DFT results

TiVMoCo (P4mm); HSE06 (remark: doubtful: it includes the strain energy of another functional's geometry); E_form: -0.02 eV atom⁻¹
Mg2HgZn2Te5 (Imm2), (100)-oriented surface, 4.4 Å slab; HSE06; average nearest-neighbor distance: 2.632 angstrom; z_max − z_min of the slab's atomic positions: 3.027 angstrom; shortest interatomic distance: 2.573 angstrom
CoAu3Al6 (P3m1), (11-20)-oriented surface, 4.2 Å slab; PBEsol; surface energy per unit area: 1.26 J/m²
RbAuCdS2 (Pcca), (001) surface, 10.4 Å film; HSE06; E_vac − E_VBM: 4.04 eV
Ti2In5, (100) slab, ca. 10 Å thick, outermost indium exchanged for zinc; PBEsol; WF: 4.01 eV
Zr4VC2N3 (Imm2), neutral carbon vacancy (Vac_{C}) (site 1 of 2), relative to the pure elements, supercell of 30 atoms; PET-MAD-S 1.6 (machine-learned potential); E_form: 1.29 eV
KLi2AsBr6 (R-3), (11-20)-oriented surface, 6.7 Å slab; HSEsol; electron affinity χ: 3.73 eV
Au8Al (C2/m); vdW-DF3-opt2; density of electronic states g(E) within roughly 0.2 eV on either side of the Fermi level: 0.293 states/eV per atom
SbSeCl (P21/m), neutral Se-on-Cl antisite, 24-atom cell; rVV10; avg. 1NN radial relaxation around the defect (+ outward, − inward): -0.126 angstrom; maximum host-atom displacement: 0.160 angstrom
TiSnNbS6 (Cm), bismuth at the tin position (BiSn), dopant: Bi, 25%; vdW-DF-cx; density of electronic states g(E) within roughly 0.4 eV on either side of the Fermi level: 0.316 states/eV per atom
NbInS2 (P-6m2), (11-20)-oriented surface, 6.6 Å slab; HSE12s (remark: doubtful: it includes the strain energy of another functional's geometry); surface energy per unit area: 1.09 J/m²
In4Te2SeS (R3m), aluminum at the indium position (AlIn) (site 1 of 4), 1 out of 16; rVV10; calculated E_LUMO − E_HOMO: 0.032 eV
Co3Pt2Al, (110) slab, film thickness ca. 8 Å, Miller indices {110} in the underlying tetragonal lattice, Ti substitution at the outermost Al positions; r²SCAN (remark: doubtful); WF: 4.71 eV
hafnium triselenide (P21/m), magnesium at the hafnium position (MgHf), dopant: Mg, 25%; CAM-B3LYP; calculated widest gap in the density of states around E_F: 3.441 eV; calculated E_LUMO − E_HOMO: 3.441 eV; vs expt.: undoped HfSe3 (P21/m): band gap 1.02 eV
CdZn4S2Te3 (R3m), (11-20)-oriented surface, 8.3 Å slab; r²SCAN; electron affinity χ: 3.58 eV
Pt3NiAl2 (C2/m), Ag substituting for Pt (next to 6 Al, 2 Ni and 4 Pt), 1 in 18; HSE06; density of electronic states g(E) within roughly 0.4 eV on either side of the Fermi level: 0.247 states/eV per atom
Ca6PdBi2 (P-62m), (10-10) surface, 14.5 Å film; optB88-vdW; WF: 3.06 eV
GaAl4PAs4 (Imm2), (010)-oriented surface, 10.0 Å slab; AM05; E_vac − E_VBM: 5.18 eV
BaSrSbI (R3m); LDA; lowest optical-branch frequency at the BZ center (negative for an imaginary mode): 63.09 cm^-1
Zr4N (Pm-3m), sulfur at the nitrogen position (SN), 1 out of 8; LDA (remark: doubtful: it includes the strain energy of another functional's geometry); substitutional energy: 1.11 eV
PtSnNb2S8 (Pm); optB88-vdW (remark: doubtful: it includes the strain energy of another functional's geometry); E_form: -0.81 eV atom⁻¹
Li2BaGeO4 (I-42m), (100)-oriented surface, 5.4 Å slab; HISS+SOC; calculated band gap: 5.00 eV
BaTeSe2 (P4mm), yttrium at the barium position (YBa), 1 out of 8; rev-vdW-DF2 (remark: doubtful: the average over energy may be far from the value at the Fermi level itself, and can even change the other way); density of electronic states g(E) within roughly 0.4 eV on either side of the Fermi level: 0.244 states/eV per atom
Ti4CN2 (P1); PET-OMAD-S (machine-learned potential); Hill shear modulus: 130.6 GPa; VRH Young's modulus: 325.2 GPa; highest phonon frequency at q = 0 for the cell used in the calculation: 731.8 cm^-1; Poisson's ratio (Voigt–Reuss–Hill average): 0.245; speed of sound (longitudinal, polycrystalline): 8.684 km/s; transverse wave speed c_T in a polycrystalline solid: 5.047 km/s